Calculated properties

[r2SCAN+rVV10] Hg₂SiSBr₃ (P-1): magnetic moment = 0.0 μB per atom
[HSE06 hybrid DFT] CsSb₄O₆I (P6/mmm): theoretical band gap = 3.3 eV
[rev-vdW-DF2] PdP₂Br₄ (Immm): average volume per atom = 35 A^3/atom
[r2SCAN meta-GGA] lead selenate (Pmn2₁): electronic part of the relative permittivity at the r²SCAN level = 3.64
[a Pourbaix diagram (r2SCAN, with tabulated energies of ions and oxides)] NiPt₂Ge (I4/mcm), pH: 7: Pourbaix decomposition energy at pH 7 and 1.23 V = 2.17 eV per atom, dissolved plus gaseous atom fraction on an O- and H-free basis (pH = 7, E = 1.23 V) = 50 %, volume ratio of oxygen-containing solid products to the parent phase at pH 7 and 1.23 V = 1.2
[HSE06 hybrid DFT] GaSCl (Pnma): theoretical band gap = 3.9 eV
[r2SCAN+D4] IrAsTe (P2₁3): As-75 NQR line position = 70.3 MHz
[r2SCAN+rVV10] PbCaCl₄ (P4/mmm): density ρ = 4.08 g cm⁻³, formation energy with respect to competing phases = 42 meV per atom, E_coh = 3.86 eV per atom
[r2SCAN+rVV10] Ag₆O (P-3m1) (remark: the magnetic order is undecided): magnetic moment = 0.1 μB per atom
[DFT (PBE)] Cs4PbSe3 (Cm): magnetic moment = 0.0 μB per atom
[r2SCAN meta-GGA] LiMg2Tl5 (R-3m): theoretical band gap = 0.0 eV
[r2SCAN meta-GGA] tetragonal bismuth oxide bromide: ε_inf = 5.93
[DFT (PBEsol)] InNb₄Ti (Cmmm): formation enthalpy = 0.0 eV per atom
[r2SCAN meta-GGA] Nb4BCS2 (P-3m1): magnetic moment = 0.0 μB per atom
[r2SCAN meta-GGA] PbSc₂C (P6₃/mmc): formation enthalpy = -0.7 eV per atom
[linear response in PBEsol] HfRh6Si4 (P-6m2): electron-phonon coupling constant = 0.30